DFT (PBE) run on SrAl2ZrO6 (space group R32) finished: V/N = 10.5 A^3/atom
DFT (PBE) run on BiSb3Se3Te3, two-dimensional crystal, in-plane strain: +1.2%, biaxial finished: calculated Eg^dir = 0.879 eV
PET-OMAD-S+D3(BJ) (machine-learned potential) run on AsGa2AlN4 (space group Pm) finished: B0 = 148 GPa
HSE06@PBE run on SnS, two-dimensional crystal, in-plane strain: +3%, biaxial finished: E_vac − E_CBM = 3.04 eV
PET-OMAD-S (machine-learned potential) run on TaNbC2 (space group P-6m2) finished: B0 = 294 GPa
revTPSS run on HfSSe (space group R3m), on the lattice of MoSSe finished: calculated Eg = 0.00 eV
DFT (LDA) run on Sb2SeTe2, two-dimensional crystal, uniaxial strain εxx = +1%, x ∥ shortest lattice vector finished: lowest q = 0 optical phonon frequency ν_opt (minus sign if imaginary) = 51.48 cm^-1
DFT (r2SCAN) run on C15 LuRh2 (space group Fd-3m) finished: DOS within ~0.2 eV of EF = 0.547 states/eV per atom
DFT (PBE) run on Ag2InGaSe4 (space group Ama2) finished: calculated Eg = 0.00 eV; vs measured: AgGa0.5In0.5Se2 (alloy, I-42d): band gap = 1.4 eV (optical transmission edge)
DFT (LDA) run on GeSSe, sheet, on the lattice of SnSSe finished: E_vac − E_CBM = 6.22 eV
DFT (PBEsol) run on InBeN (space group P2_1/c) (remark: without LO-TO splitting) finished: highest optical phonon frequency at Γ = 1035 cm^-1
DFT (PBE) run on Ge3N4 (space group I-43d) finished: energy per atom referenced to the P63/m structure = 56.65 meV per atom